(221) Re2TaTi surface (P4/mmm, no. 123) by r2SCAN meta-GGA -> surface formation energy 3.58 J/m²
VTc3 (Fm-3m) by r2SCAN meta-GGA -> ρ 10.18 g cm⁻³, decomposition energy (negative if stable) 137 meV per atom, cohesive energy of the solid 5.94 eV atom⁻¹, density of states at the Fermi level 0.99 per eV per atom
Sc2Si2O7 (C2/m, no. 12), temperature: 300 by Boltzmann equation in PET-MAD, on a structure that the potential relaxed and DFT didn't -> wave-like tunneling fraction of κ_L at 300 K from the Boltzmann transport equation with a machine learning potential 4.00 %, proportion of heat-carrying phonon scattering due to 4-phonon interactions at 300 K (Peierls-Boltzmann equation, machine-learning force field) 9.0 %, MFP below which phonons contribute 50% of κ_lat at 300 K (ML potential, BTE) 42.7 nm, a-axis lattice thermal conductivity at 300 K (BTE, machine-learned potential) 10.89 W m-1 K-1, κ_L along b at 300 K (BTE, MLIP) 9.38 W m-1 K-1, MLIP-based BTE lattice thermal conductivity along c at 300 K 11.08 W m-1 K-1; vs experiment: thermal conductivity = 9.3 W/(m K) (polycrystal, 295 K, steady-state thermoreflectance)
Ta2Li4O7 (P-1, no. 2) by r2SCAN meta-GGA -> G 52 GPa, elastic modulus (E) 132 GPa
chalcopyrite InLiTe2 (I-42d, no. 122) by r2SCAN meta-GGA -> net magnetization 0.00 μB per atom
TaMg2N3 (C2/c, no. 15) by HSEsol -> calculated energy gap 1.54 eV
rocksalt InSb by r2SCAN+rVV10 -> volume 27.7 Å³/atom; vs experiment: InSb (F-43m): volume = 33.85 Å³/atom (diffraction)
MoBO3 (R-3c), temperature: 300 by r2SCAN meta-GGA -> four-phonon (4ph) share of scattering among the phonons responsible for heat transport at 300 K from the Peierls–Boltzmann equation in r2SCAN 3.1 %, cutoff MFP giving half of the total lattice thermal conductivity at 300 K by the BTE with the r2SCAN meta-GGA 79.4 nm, lattice thermal conductivity enhancement on isotopic purification at 300 K (r2SCAN) 7.3 %
Cr2Ta (Fd-3m, no. 227) by r2SCAN+rVV10 -> net magnetization 0.00 μB per atom
columbite Nb2NiO6 by r2SCAN+U -> G 76 GPa, elastic modulus (E) 199 GPa
Bi4Ge3Se6S6 (R3c, no. 161) by r2SCAN meta-GGA -> volume 25.9 Å³/atom
Zr4InB7 (P-3m1) by DFT (PBEsol) -> E_f -0.96 eV atom⁻¹